DFT results

compound & symmetry & case & measured & method & remark & volume [Å^3/atom] \\
\hline
ordered Cd$_{0.4}$Zn$_{0.6}$S$_{0.2}$Se$_{0.8}$ & R3m & - & - & Stillinger-Weber (force field) & - & 24 \\
TaHf$_3$C$_4$ & I4/mmm & - & - & PET-OMat-S (machine-learned potential) & - & 12 \\
W$_2$NbCN$_2$ & Cm & - & - & HSEsol & - & 10 \\
Sn$_2$HfS$_5$Se & Cm & uniaxial strain ε = -3% along [001] & - & optB88-vdW & - & 24 \\
MoK$_2$OF$_5$ & I4mm & - & - & PET-OMat-S (machine-learned potential) & - & 18 \\
Pt2CuIn & Fm-3m & - & - & DFT-LDA & - & 15 \\
MgB2GeN4 & I-42m & at 8 GPa & - & CHGNet 0.3.0 (machine-learned potential) & - & 8 \\
PtSi$_4$C$_4$Sn & P3m1 & +1% biaxial strain parallel to (11$\bar{2}$0) & - & HSE12s+SOC & - & 13 \\
ordered Zr$_{0.5}$Ti$_{0.5}$C & Pmmn & - & - & PET-OMAD-S (machine-learned potential) & - & 11 \\
Hf$_4$C$_3$O & Cmmm & - & - & r2SCAN meta-GGA & - & 12 \\
LiSb$_3$O$_4$Cl$_2$ & Amm2 & - & - & DFT (PBEsol) & - & 16 \\
TaSc$_2$LiO$_6$ & R3 & +0.75% biaxial strain parallel to (0001) & - & r2SCAN meta-GGA & - & 12 \\
ZrMoSi6 & P4/mmm & - & - & r2SCAN meta-GGA & - & 15 \\
B31 nickel monosilicide & - & uniaxial strain ε = -1% along [100] & unstrained NiSi (Pnma): volume = 12.10 Å³/atom (diffraction) & SevenNet-l3i5 (machine-learned potential) & - & 12 \\
orthorhombic stannous sulfide & Pnma & uniaxial strain ε = -2% along [001] & unstrained SnS (Pnma): volume = 24.54 Å³/atom (diffraction) & optPBE-vdW & - & 26 \\
Ag4Au2TaNbSe8 & P-4m2 & - & - & PET-MAD-S 1.6 (machine-learned potential) & - & 29 \\
In$_4$N$_2$PAs & P$\bar{4}$2m & - & - & vdW-DF3-opt2 & - & 21 \\
HgPb2I3Cl & Cm & - & - & HSE06 hybrid DFT & doubtful: it relaxed to a cell whose proportions differ from the given one's by over 8% & 54 \\
Hf$_4$CN & I$\bar{4}$m2 & - & - & PET-OMAD-S (machine-learned potential) & - & 16 \\
scandium trichloride & Pm$\bar{3}$m & - & ScCl3 (R-3): volume = 26.11 Å³/atom (293 K, diffraction) & PET-MAD-S 1.6 (machine-learned potential) & - & 31 \\
NbTa$_2$N$_3$ & Amm2 & - & - & SevenNet-l3i5 (machine-learned potential) & - & 11 \\
Y$_2$ZnO$_4$ & Fd$\bar{3}$m & - & - & MACE-MPA-0 (machine-learned potential) & - & 15 \\
IrLiRb$_2$Cl$_6$ & I4/m & - & - & r2SCAN meta-GGA & doubtful & 24 \\
quaternary Heusler SnNiCoMn & - & +0.5% biaxial strain parallel to (001) & - & MACE-MPA-0 (machine-learned potential) & - & 14 \\
TiSiC$_2$ & R3m & under an applied pressure of 4.5 GPa & - & PET-OMAD-S (machine-learned potential) & - & 11 \\
TiIrRhPb & I-4m2 & - & - & r2SCAN+SOC & - & 16 \\
GaB$_2$NP$_2$ & P3m1 & - & - & PET-OMAD-S (machine-learned potential) & - & 12 \\
ε-elemental iron & - & - & Fe (Im-3m): volume = 11.70 Å³/atom (8 K, diffraction) & revTPSS & - & 10 \\
Ca$_2$MgF$_6$ & P$\bar{3}$1m & uniaxial strain ε = +1.5% along [0001] & - & DFT (PBEsol) & - & 13 \\
ordered KAl$_{0.5}$Ga$_{0.5}$Se$_2$ & I$\bar{4}$ & - & - & DFT (PBEsol) & - & 28 \\
ordered In$_{0.25}$Al$_{0.75}$Sb$_{0.25}$As$_{0.75}$ & P3m1 & -1.5% biaxial strain parallel to (10$\bar{1}$0) & - & r2SCAN+SOC & - & 25 \\
B20 RhSi & P213 & - & RhSi (P21/c): volume = 13.04 Å³/atom (diffraction) & DFT-LDA & - & 13 \\